Calculated properties

Within SevenNet-0 (machine-learned potential), cubic SnO in F-43m, no. 216 (remark: doubtful: it includes the strain energy of another functional's geometry) is found to have an E_f of -0.88 eV per atom. In the lab, SnO (P4/nmm) shows a formation enthalpy of -68.4 kcal/mol, or -1.48 eV/atom (single crystal, 298 K). Within SevenNet-0 (machine-learned potential), monoclinic Sn4S5Se3 in Cm, no. 8 (biaxial ε∥ = -0.8%, (001) plane) is found to have a strain energy of 0.694 meV/atom and a direction-averaged in-plane stress σip (positive for tension) of -0.548 GPa. Within HSE, cubic MnN in Fm-3m, no. 225 is found to have a highest spin moment of any atom of 3.689 μB. When MnN (theta-MnN, tetragonally distorted NaCl type, I4/mmm) is measured, the ordered moment is 3.3 μB (for Mn, 300 K, neutron powder diffraction). Ni3GeSi2 in Pm (+2% uniaxial strain along [001]) was studied in r²SCAN, where its density of states within about 0.4 eV of the Fermi energy equals 0.291 states/eV per atom.